r2SCAN+rVV10 gives BiFe2AlO6 in R3 a calculated largest spacing between adjacent energy levels near the Fermi level of 1.381 eV and a calculated energy gap between occupied and unoccupied states of 1.381 eV.
PBEsol0 predicts that a N_O center (site 2 of 10) in VNbTa2O10 in No. 6 (10% N-doped) (remark: doubtful: the run may have ended in a false, metastable or unconverged electronic or spin state) has a calculated energy gap between occupied and unoccupied states of 0.000 eV.
optB86b-vdW gives a neutral P vacancy in B3N2P in P3m1 (24-atom cell) a density of electronic states g(E) within roughly 0.4 eV on either side of the Fermi level of 0.137 states/eV per atom.
PBEsol gives the (111) surface of vacancy-ordered double perovskite Rb2PdCl6 in Fm-3m (22.7 Å film) an ionization energy of 6.7 eV.
PBE gives the (010) InSc5N6 surface in No. 65 (20.5 Å thick film) a surface formation energy of 1.1 J/m².
PBEsol predicts that C40 vanadium disilicide has a lattice parameter a of 4.523 Å, a cell parameter along the c axis of 6.316 Å, a crystallographic density Dx of 4.768 g/cc, a mean nearest-neighbour (NN) spacing of 2.470 Å and a shortest nearest-neighbor distance of 2.463 Å. In experiments on it, a = 4.56, c = 6.36 Å (C40) and the density is 4.7 g/cm³ (hexagonal).
PBE gives sodium tantalate in No. 148 a volume of 13 Å3/atom. Experimentally, NaTaO3 (Pnma) has a volume of 12.54 Å³/atom (diffraction).
HSE06@PBE predicts that SnSi4Ge5 in Cm has a calculated largest spacing between adjacent energy levels near the Fermi level of 1.166 eV and a calculated energy gap between occupied and unoccupied states of 1.166 eV.
PBEsol predicts that a v_Zr× center (next to 3 C and 3 N) in Zr2ScCN2 in No. 156 (24-atom supercell, referenced to the pure elements) has a ΔEf of 7.4 eV.
optB88-vdW gives actinium nitride in No. 186 a density of electronic states g(E) within roughly 0.4 eV on either side of the Fermi level of 0.104 states/eV per atom.
WC gives a neutral P vacancy (site 3 of 4) in Ga5AlP4As2 in P3m1 (36-atom cell) (remark: doubtful) a cell spin magnetic moment of 0.250 μB and a largest atomic spin magnetic moment of 0.022 μB.
PBEsol gives the (11-20) SnCdSrH2 surface in No. 156 (9.5 Å thick film) a conduction band minimum below the vacuum level of 3.8 eV.
HSE06@PBE predicts that the (10-10) surface of ZrSiC2 in P63mc (8.5 Å film) has an ionization energy of 3.4 eV.
PBE predicts that the (100) surface of PdNiSi2 in Pmn21 (5.1 Å film) has a density of electronic states g(E) within roughly 0.2 eV on either side of the Fermi level of 0.389 states/eV per atom.
MACE-MPA-0 (machine-learned potential) predicts that B1 indium monoselenide has a G_VRH of 16.20 GPa, a Young's modulus E in the Hill approximation of 42.03 GPa, a second-order elastic constant C11 of 69.11 GPa, a second-order elastic constant C12 of 17.19 GPa, a second-order elastic constant C44 of 11.70 GPa and a VRH Poisson's ratio of 0.297.
rev-vdW-DF2 predicts that a nanosheet of silicon phosphide in No. 12 (1L) has a conduction band minimum below the vacuum level of 4.2 eV.
PBE0@PBE gives the (110) NaCl-type sodium hydride surface (6.8 Å thick film) an ionization energy of 5.4 eV.
PBEsol gives the (11-20) Al2CTe surface in No. 160 (3.6 Å thick film) a calculated Eg^dir of 1.595 eV.
PBEsol gives CoNiCd2Sb8 in P-1 (remark: doubtful: it includes the strain energy of another functional's geometry) a heat of formation of 0.0 eV/atom.
r2SCAN gives Al6PAs5 in Pm a lattice parameter a of 6.907 Å, a unit-cell parameter b of 3.991 Å, a cell parameter along the c axis of 9.770 Å, a crystallographic density Dx of 3.498 g/cc, a mean nearest-neighbour (NN) spacing of 2.428 Å and an angle between the a and c axes of the conventional cell of 90.03 deg.
PBE predicts that a v_O× center in cubic MoBaO3 (40-atom supercell, referenced to the pure elements) (remark: doubtful) has a ΔEf of 5.6 eV.
PBEsol+D4 predicts that a (10-10) film of MgTe (about 7 Å thick, with Se for the outermost Te) has a conduction band minimum below the vacuum level of 4.0 eV.
PBE gives the (10-10) wurtzite cadmium selenide surface (11.2 Å thick film) an ionization energy of 5.6 eV. Experiment gives CdSe (P63mc) an ionisation energy of 6.62 eV (photoemission).
PBE gives the (11-20) YKS2 surface in No. 166 (6.1 Å thick film) a conduction band minimum below the vacuum level of 2.5 eV.
LDA gives SnGe2Te2Se in No. 1 (remark: doubtful: the gap is so narrow that the bands may be inverted) a harmonic mean of the directional hole effective masses of 0.086 m_0.
optB88-vdW predicts that a nanosheet of GaInSe2 in No. 186 (2L) has a CBM effective mass of 0.14 m_0.
r2SCAN predicts that Si2CGe in No. 25 has a lattice parameter a of 3.460 Å, a unit-cell parameter b of 3.543 Å and a cell parameter along the c axis of 5.065 Å.
LDA predicts that a P_S center in zinc sulfide in No. 119 (-1% equibiaxial strain parallel to (001), P doping level 6.25%) has a calculated largest spacing between adjacent energy levels near the Fermi level of 1.823 eV and a calculated energy gap between occupied and unoccupied states of 0.000 eV. Experiment gives undoped ZnS (phase not stated) a band gap of 3.6 eV (300 K).
PBEsol predicts that the (11-20) AlB2-type scandium diboride surface (7.8 Å thick film) (remark: doubtful) has a density of electronic states g(E) within roughly 0.2 eV on either side of the Fermi level of 0.355 states/eV per atom.
PBE+D3(BJ) gives the (11-20) strontium cerate surface in No. 156 (3.9 Å thick film) (remark: doubtful: it includes the strain energy of another functional's geometry) a surface formation energy of 0.9 J/m².
PBEsol predicts that spinel cadmium aluminate has a lattice parameter a of 8.395 Å, a crystallographic density Dx of 5.173 g/cc, a mean nearest-neighbour (NN) spacing of 1.968 Å and a mean bond length at the Cd site for 4-fold coordination of 2.109 Å.
PBE gives MoSi in P213 a density of electronic states g(E) within roughly 0.2 eV on either side of the Fermi level of 0.685 states/eV per atom.